Formula  Symmetry  System  Functional  Remark  Result  experiment
ZnIn$_{2}$SnN$_{4}$ (zinc indium tin nitride)  I$\bar{4}$2m  -  MACE-MPA-0+D3(BJ) (machine-learned potential)  -  C$_{44}$ 80.30 GPa; Voigt-Reuss-Hill Poisson ratio ν$_{VRH}$ 0.326; polycrystalline P-wave velocity 5.644 km s⁻¹; transverse sound velocity v$_{t}$ of the polycrystalline aggregate 2.868 km s⁻¹; Debye temperature (elastic) 391.2 K  -
N (elemental nitrogen)  P4$_{2}$/mnm  -  rVV10  -  lowest zone-centre optic mode frequency (negative when imaginary) 36.76 cm⁻¹  -
CoAuP (cobalt gold phosphide)  P4/nmm  -  r2SCAN  without LO-TO splitting  highest Γ-point phonon frequency 376 cm⁻¹  -
intermetallic MoPt$_{2}$Cu  P4/mmm  -  AM05  -  computed energy band gap 0.00 eV  -
SrPdH$_{4}$ (strontium palladium hydride)  Immm  shear strain of +3% between the [001] and [100] directions  vdW-DF2  without LO-TO splitting  highest Γ-point phonon frequency 1831 cm⁻¹  -
intermetallic YOs  P6$_{3}$/mmc  -  HSE06  -  mean atomic volume 23.3 Å³/atom  -
AlB2As3  I-4m2  at 5 GPa  PBEsol  -  lowest zone-centre optic mode frequency (negative when imaginary) 91.49 cm⁻¹; κ$_{lat}$ ⊥ c at room temperature 97.60 W/m·K  -
MgSiO$_{3}$ (magnesium metasilicate)  R32  under an applied pressure of 6 GPa  HSE06  -  computed direct band gap 7.710 eV  MgSiO3 (enstatite, Pbca) at ambient pressure: band gap 8.8 eV (300 K, normal-incidence specular reflectance)
CaZnHgF$_{6}$ (calcium zinc mercury fluoride)  Imm2  -  HSE06  -  computed direct band gap 4.753 eV  -
LiInSSe  I2$_{1}$2$_{1}$2$_{1}$  +3% [100] uniaxial strain, lateral dimensions fixed  r2SCAN  -  average nearest-neighbor distance 2.516 Å; shortest bond length from Se to its first coordination sphere 2.587 Å; maximum first-shell bond length around selenium 2.594 Å  -
β-RbCuC$_{2}$  -  -  LDA  -  mean atomic volume 23.2 Å³/atom  volume 24.47 Å³/atom (diffraction)
intermetallic Pd$_{7}$Tl  I4/mmm  -  PBEsol  -  computed energy band gap 0.00 eV  -
BaMnP (barium manganese phosphide)  P4/nmm  -  HSE06  doubtful: it relaxed to a cell whose proportions differ from the given one's by over 8%  compression modulus 27 GPa  -
ordered Zn$_{0.2}$Cd$_{0.8}$S$_{0.6}$Te$_{0.4}$  P1  -  PBEsol  -  heat of formation -0.54 eV per atom  -
LaCoBN  P4/nmm  -  r2SCAN  -  phonon-limited basal-plane resistivity at room temperature 30.81 micro-ohm cm; phonon-limited electrical resistivity ρ$_{c}$ at room temperature 34.29 micro-ohm cm; λ$_{ep}$ 0.246; electron mean free path at room temperature 11.57 nm  -
Li$_{2}$CaI$_{4}$ (lithium calcium iodide)  C2/m  -  r2SCAN  -  reciprocal of the direction-averaged inverse hole effective mass 0.861 m_e  -